Computed values

4H-Ag (P63/mmc), +1% biaxial strain in the (0001) plane by HSE06 → theoretical bandgap 0.00 eV [experimental value: unstrained Ag (phase not stated): band gap = 0 eV (a metal, no gap)]
Mo3S4SeTe (Cm), at 2 GPa by revTPSS → theoretical bandgap 0.69 eV
sphalerite-type CdTe, +1% uniaxial strain along [111] by DD-RSH-CAM → theoretical bandgap 1.52 eV [experimental value: unstrained CdTe (F-43m): band gap = 1.5 eV (bulk)]
ordered Mg₀.₄Cd₀.₆Se₀.₂S₀.₈ (Cm, No. 8) by TASK → theoretical bandgap 3.36 eV
ZnTiF₆ (R3̄, No. 148) by LDA → theoretical bandgap 4.15 eV
Ti2NbMg (P4/mmm) by HSE06 → theoretical bandgap 0.00 eV
NaO (P-62m) by HSE06 → theoretical bandgap 3.96 eV
InGa₂PAs₂ (I4̄m2, No. 119) by HSE06 → theoretical bandgap 1.17 eV
ScPtPdIn (F-43m) by HSE06 → theoretical bandgap 0.00 eV
LiPtIn₂ (Fm3̄m, No. 225) by vdW-DF → theoretical bandgap 0.00 eV
GaAl₂N₃ (Imm2, No. 44) by revM06 → theoretical bandgap 6.31 eV [experimental value: GaAl2N3 (alloy, P63mc): band gap = 4.87 eV (film, optical transmittance and reflectance)]
Ti4Pt4Pb3Si (Pmm2) by r2SCAN+rVV10 → theoretical bandgap 0.74 eV